Computed values

CrGaMn$_2$N (P4/mmm)
functional: rSCAN
remark: doubtful
density of states within about 0.2 eV of the Fermi level: 0.573 states/eV per atom
spin polarisation near the Fermi level: -7.36 %
largest spin moment on one atom: 2.683 μB

Mo$_2$Nb (P$\bar{3}$m1), (0001) in-plane biaxial strain of +3.6%
functional: DFT (r2SCAN)
density of states within about 0.2 eV of the Fermi level: 0.542 states/eV per atom
mean Fermi velocity: 7.475 10⁵ m/s
energy relative to the unstrained cell: 38.34 meV/atom
mean in-plane stress, positive in tension: 10.50 GPa

NaSb (P6$_3$/mmc)
functional: MS2
density of states within about 0.2 eV of the Fermi level: 0.705 states/eV per atom

Ir3Ni3GeSi2 (P-6)
functional: DFT (r2SCAN)
density of states within about 0.2 eV of the Fermi level: 0.530 states/eV per atom

C$_4$TaV$_2$W (C2/m)
functional: revPBE
density of states within about 0.2 eV of the Fermi level: 0.438 states/eV per atom

Cu2SnGeO6 (R3)
functional: DFT-PBE
density of states within about 0.2 eV of the Fermi level: 0.600 states/eV per atom
spin polarisation near the Fermi level: -99.90 %
largest spin moment on one atom: 0.645 μB

BNi (Pnma)
functional: DFT-PBE
density of states within about 0.2 eV of the Fermi level: 0.413 states/eV per atom

CrMoN$_2$ (P6$_3$/mmc), (0001) in-plane biaxial strain of +2.4%
functional: optB88-vdW
density of states within about 0.2 eV of the Fermi level: 0.711 states/eV per atom
energy relative to the unstrained cell: 18.82 meV/atom
mean in-plane stress, positive in tension: 14.05 GPa

CGeSiSn (R3m), (0001) in-plane biaxial strain of -1%
functional: PBE+D3(BJ)
density of states within about 0.2 eV of the Fermi level: 0.051 states/eV per atom

B2 LiMg (Pm$\bar{3}$m), under 1.5 GPa
functional: DFT (r2SCAN)
density of states within about 0.2 eV of the Fermi level: 0.381 states/eV per atom
mean Fermi velocity: 9.954 10⁵ m/s

B2 NiTi
functional: DFT-PBEsol
density of states within about 0.2 eV of the Fermi level: 1.350 states/eV per atom
mean Fermi velocity: 3.491 10⁵ m/s

In2AlBC2 (P-6m2), at 2 GPa
functional: SCAN
density of states within about 0.2 eV of the Fermi level: 0.281 states/eV per atom

CSiSnTa (Pmm2)
functional: DFT-PBE
density of states within about 0.2 eV of the Fermi level: 0.569 states/eV per atom
mean Fermi velocity: 3.618 10⁵ m/s

kagome FeSn
functional: DFT-PBEsol
remark: not the ground state
density of states within about 0.2 eV of the Fermi level: 0.897 states/eV per atom
spin polarisation near the Fermi level: -21.68 %
largest spin moment on one atom: 1.705 μB
experiment: ordered moment = 1.85 μB (for Fe, at 100 K, by neutron diffraction, on a powder)

ordered Zr$_{0.5}$Ti$_{0.5}$Ir$_2$ (F$\bar{4}$3m), under 20 GPa
functional: BLYP
density of states within about 0.2 eV of the Fermi level: 1.028 states/eV per atom

NiP (Cmcm)
functional: DFT-PBEsol
density of states within about 0.2 eV of the Fermi level: 0.424 states/eV per atom
mean Fermi velocity: 6.443 10⁵ m/s
Drude plasma energy (mean over directions): 6.816 eV
resistivity times mean free path, ρλ (mean over directions): 7.978 10⁻¹⁶ Ω m²

AgAu$_2$Sn (Pmm2)
functional: r²SCAN+rVV10
density of states within about 0.2 eV of the Fermi level: 0.276 states/eV per atom

TaWAl4 (Cmmm)
functional: DFT-PBE
density of states within about 0.2 eV of the Fermi level: 0.824 states/eV per atom

FeCoNi (I4mm), +2% biaxial strain in the (100) plane, other dimensions held
functional: DFT-PBE
density of states within about 0.2 eV of the Fermi level: 1.127 states/eV per atom
mean Fermi velocity: 2.569 10⁵ m/s
spin polarisation near the Fermi level: -72.04 %
largest spin moment on one atom: 2.690 μB
mean in-plane stress, positive in tension: 7.526 GPa

VMoC (P3m1)
functional: optB88-vdW
density of states within about 0.2 eV of the Fermi level: 0.503 states/eV per atom
mean Fermi velocity: 4.473 10⁵ m/s

Cu4S3Se (P3m1)
functional: DFT-PBE
density of states within about 0.2 eV of the Fermi level: 0.847 states/eV per atom

CNb$_2$Si (P4/mmm), (001) in-plane biaxial strain of +1%
functional: PBE+SOC
density of states within about 0.2 eV of the Fermi level: 0.540 states/eV per atom
mean Fermi velocity: 5.516 10⁵ m/s

LuTbMn4 (F-43m)
functional: DFT-PBE
remark: doubtful
density of states within about 0.2 eV of the Fermi level: 1.285 states/eV per atom
spin polarisation near the Fermi level: 35.09 %
largest spin moment on one atom: 6.927 μB

Pt2SeTe3 (Pm)
functional: r²SCAN+rVV10
density of states within about 0.2 eV of the Fermi level: 0.307 states/eV per atom

Nb2RhGa (Pmmm)
functional: DFT (LDA)
density of states within about 0.2 eV of the Fermi level: 0.610 states/eV per atom
mean Fermi velocity: 4.856 10⁵ m/s

Br$_4$CoCr (Cmmm), under 2 GPa
functional: DFT-PBEsol
remark: doubtful
density of states within about 0.2 eV of the Fermi level: 0.762 states/eV per atom

CrMoO6 (P4/mmm)
functional: DFT-PBE
density of states within about 0.2 eV of the Fermi level: 0.515 states/eV per atom
spin polarisation near the Fermi level: -21.80 %
largest spin moment on one atom: 0.120 μB

ordered Cd$_{0.375}$Zn$_{0.625}$ (Pmm2)
functional: LDA (VWN)
density of states within about 0.2 eV of the Fermi level: 0.273 states/eV per atom

Ge$_9$Pb (Cm)
functional: DFT-PBEsol
density of states within about 0.2 eV of the Fermi level: 0.073 states/eV per atom

S$_2$Se$_2$VW, free-standing 2D crystal, uniaxial strain ε$_{yy}$ = +4%, y in-plane and ⊥ shortest lattice vector
functional: DFT-PBEsol
density of states within about 0.2 eV of the Fermi level: 0.550 states/eV per atom
energy relative to the unstrained cell: 15.20 meV/atom
uniaxial stress, positive in tension: 4.077 N/m

TaMoN2 (P-3m1)
functional: DFT (LDA)
density of states within about 0.2 eV of the Fermi level: 0.399 states/eV per atom
mean Fermi velocity: 6.056 10⁵ m/s

rock-salt ZrC (Fm-3m)
functional: DFT-PBE
density of states within about 0.2 eV of the Fermi level: 0.151 states/eV per atom
mean Fermi velocity: 5.640 10⁵ m/s